DFT results

Sb2STeSe [P2/m] / MVS / calculated band gap: 0.34 eV
PbB2ZrSO5 [P1] / DFT-PBEsol / static permittivity: 19.4
TaRuGe [P-6m2] / PBEsol+DMFT / largest lasting moment of a d shell in the paramagnet: 0.041 μB / largest instantaneous moment of a d shell: 1.478 μB / mass enhancement of the quasiparticles: 1.058
Ca2PH [P-3m1] / DFT (LDA) / volume: 22.0 Å³/atom
Ga4Al3P4As3 [R3m] / DFT (LDA) / mean electron mass: 0.13 m_e
zinc blende ZnS [F-43m], (111) plane strained biaxially by +0.5% / DFT-r2SCAN / lattice constant a: 5.399 Å / density: 4.113 g/cm³ / mean distance to the nearest neighbour: 2.335 Å / shortest distance from S to its first shell of neighbours: 2.335 Å / longest distance from S to its first shell of neighbours: 2.339 Å / strain normal to the (111) plane: -0.337 %; vs experiment: unstrained ZnS (F-43m): a = 5.41 Å (quoted from Landolt-Börnstein); unstrained ZnS (zincblende, F-43m): density = 4.08 g/cm³ (theoretical (fully dense))
TiPtS2Se2 [P-3m1] / rVV10 / lowest optical phonon at the zone centre (negative if imaginary): 32.52 cm⁻¹
Cu2Bi2O2SSe [P4mm], -1.2% uniaxial strain along [001] / MACE-MPA-0+D3(BJ) (machine-learned potential) / energy relative to the unstrained cell: 0.523 meV/atom / uniaxial stress, positive in tension: -0.848 GPa
K2NiF4-type dibarium stannate, +3% [001]/[100] shear strain / DFT-r2SCAN (remark: without LO-TO splitting) / top optical phonon: 605 cm-1
Zr3Ti2Ag [P4/mmm] / DFT-r2SCAN / lattice constant a: 3.101 Å / lattice constant c: 12.61 Å / density: 6.538 g/cm³ / mean distance to the nearest neighbour: 3.011 Å / mean distance from Ag to its 12 nearest neighbours: 3.073 Å
Cs2NaLuF6 [Fm-3m] / AM05 (remark: doubtful: it includes the strain energy of another functional's geometry) / energy of formation: -3.26 eV/atom
In3AlAs3Sb [Pm] / DFT-PBEsol / bulk modulus: 55 GPa
TaTiMo2 [Cmmm] / optB86b-vdW / calculated band gap: 0.00 eV
Ag2AuCu [P4/mmm] / DFT (LDA) / density of states within about 0.2 eV of the Fermi level: 0.257 states/eV per atom / mean Fermi velocity: 10.29 10⁵ m/s
NaAuBaTeSe [P2], -2.4% [010] uniaxial strain, lateral dimensions fixed / DFT-r2SCAN / energy relative to the unstrained cell: 2.382 meV/atom / uniaxial stress, positive in tension: -0.975 GPa
PbCdS2 [P3m1], on the lattice of PbCdSe2 / r2SCAN+rVV10 (remark: without LO-TO splitting) / top optical phonon: 289 cm-1